Simulation summary

compound; symmetry; case; functional; remark; result; experiment
Nb2 S2 Se1 Te1; -; 2D sheet; GGA-PBEsol; -; work function 5.55 eV; -
Bi2 Te3; R3̄m; 2D sheet, 1 layer; HSE; -; ionization potential 5.74 eV; Bi2 Te3 (R-3m): ionisation energy = 5.3 eV (photoemission threshold)
monoclinic AlNbO₄(100); -; 11.6 Å film; GGA-PBE; -; calculated Eg (direct) 3.357 eV; -
CeAsS; P4/nmm; (100) surface, 3.9 Å film; GGA-PBEsol; doubtful: it includes the strain energy of another functional's geometry; γ_surf 0.83 J/m²; -
Bi1 Zn1(001); Pbca; 12.4 Å film; GGA-PBE; -; density of states N(E) averaged over approximately EF ± 0.2 eV 0.188 states/eV per atom; -
C2 Ge3 Si3 Sn2; Cm; Ga atom occupying a Sn lattice site (3-fold site), 1 in 6; r²SCAN; -; density of states N(E) averaged over approximately EF ± 0.4 eV 0.120 states/eV per atom; -
Ti₂CGe MAX phase; P6₃/mmc; Si atom occupying a C lattice site, 25% Si; r²SCAN; -; "a 3.076 angstrom; lattice constant c 13.68 angstrom; average distance from the dopant site to its 6 nearest neighbors 2.647 angstrom; relative change in volume per atom 5.139 %"; -
Sn2SSe; R-3m; (11-20) surface, 8.3 Å film; GGA-PBEsol; -; EA 3.83 eV; -
ordered MoS₁.₅Se₀.₅; Pmm2; neutral S vacancy defect (site 2 of 3), 24-atom cell; TPSS; -; "calculated maximum bandgap in the neighbourhood of the Fermi energy 0.305 eV; calculated gap between the highest occupied and lowest unoccupied levels 0.305 eV"; MoS1.5Se0.5 (alloy, P63/mmc): optical gap = 1.79 eV (1 layer, photoluminescence)
Bi1 I2 S2 Sb1; Pmc2₁; -; HSE06@PBE; -; calculated Eg (direct) 2.371 eV; -
PbSnSe2; R-3m; Sb substituting for Sn, 1 in 7; MACE-MPA-0 (machine-learned potential); -; substitutional energy 0.67 eV; -
cubic CsO₄Cl(001); -; 8.1 Å film; GGA-PBEsol; -; EA 1.40 eV; -
N2 Ti1 W1; P6̄m2; -; GGA-PBEsol; -; mean atomic volume 9.8 Å3/atom; -
GeBiSbTe4; R3m; -; vdW-DF-cx; doubtful: it includes the strain energy of another functional's geometry; formation enthalpy -0.16 eV per atom; -
Al1 As4 Ga1 In2; P4̄2m; -; PBE+D3; -; formation enthalpy -0.31 eV per atom; -
Cu1 Hf1 Ru1 Ti1(110); P4mm; 6.6 Å film; GGA-PBE; -; work function 3.78 eV; -
Al1 Cu1 Ni1; I4mm; -; PW91; -; density of states N(E) averaged over approximately EF ± 0.4 eV 0.431 states/eV per atom; -
MnP-type PdGe(010); Pnma; 7.2 Å film; GGA-PBEsol; -; "⟨dNN⟩ 2.454 angstrom; film thickness (nucleus to nucleus) 5.265 angstrom; smallest interatomic separation 2.433 angstrom"; -
Co1 Cu1; Pmmn; -; GGA-PBEsol; without LO-TO splitting; highest Γ-point phonon frequency 286 cm⁻¹; -
B20 NiSi; -; -; DFT-LDA; -; density of states N(E) averaged over approximately EF ± 0.2 eV 0.341 states/eV per atom; -
In1 Sb1(110); -; 4.6 Å film; GGA-PBEsol; -; ionization potential 4.80 eV; ionisation energy = 4.77 eV (single crystal, (110) face, 300 K, p-type, 5e14 cm-3, photoelectric emission)
B1 P1 S4(100); I4̄; 13.2 Å film; PW91; -; ionization potential 5.63 eV; -
Ag1 Al4 Cu1; Cmme; -; GGA-PBEsol; -; mean atomic volume 16.0 Å3/atom; -
Ag(001); -; 6.1 Å film; WC; -; density of states N(E) averaged over approximately EF ± 0.2 eV 0.341 states/eV per atom; -